Q: What does DD-RSH-CAM with spin-orbit coupling give for germanium(IV) sulfate (Ge(SO4)2) [C2/c]?
A: The calculated E_gap is 9.22 eV.

Q: What does HSE06 give for Ba5 Bi2 O2 [Cc]?
A: The calculated E_gap is 1.40 eV.

Task: estimate the HSE06 result for YInO3 [P63cm].
Answer: calculated E_gap 3.60 eV
In the lab, YInO3 (P63cm) shows a band gap of 3.8 eV (powder, diffuse reflectance edge).

Task: estimate the HSE06+D3 result for (CH3NH3)2CdI4 [Cmce].
Answer: calculated E_gap 2.87 eV

Task: estimate the HSE06 result for Al5 Cu1 Te8 [P-42m].
Answer: calculated E_gap 1.63 eV

Q: What does r2SCAN give for Ag4 Pt3 [R-3m]?
A: The calculated E_gap is 0.00 eV.

Task: estimate the GW (G₀W₀@r2SCAN) result for beta-tellurium(VI) oxide (start: r²SCAN).
Answer: calculated E_gap 2.91 eV
As measured, it has a band gap of 3.25 eV (VF3-type rhombohedral (phase I, beta-TeO3), powder).

Task: estimate the G0W0 with spin-orbit coupling result for Sc2 Sn1 Te4 [C2/m].
Answer: calculated E_gap 1.45 eV

Task: estimate the HSE06 result for As1 In1 Te1 Zn1 [Pmm2].
Answer: calculated E_gap 1.11 eV

Task: estimate the HSE06 result for As2 Ge3 Te6 [R-3m].
Answer: calculated E_gap 0.41 eV

Q: What does HSE06 give for Zn2OSe [I-42d]?
A: The calculated E_gap is 1.83 eV.

Q: What does HSE06 give for Zn4InGaO7 [P63/mmc]?
A: The calculated E_gap is 2.79 eV.
Measurements on Zn4InGaO7 (amorphous) find an optical gap of 2.85 eV (298 K, nominal target composition, film Zn content differs, Tauc plot).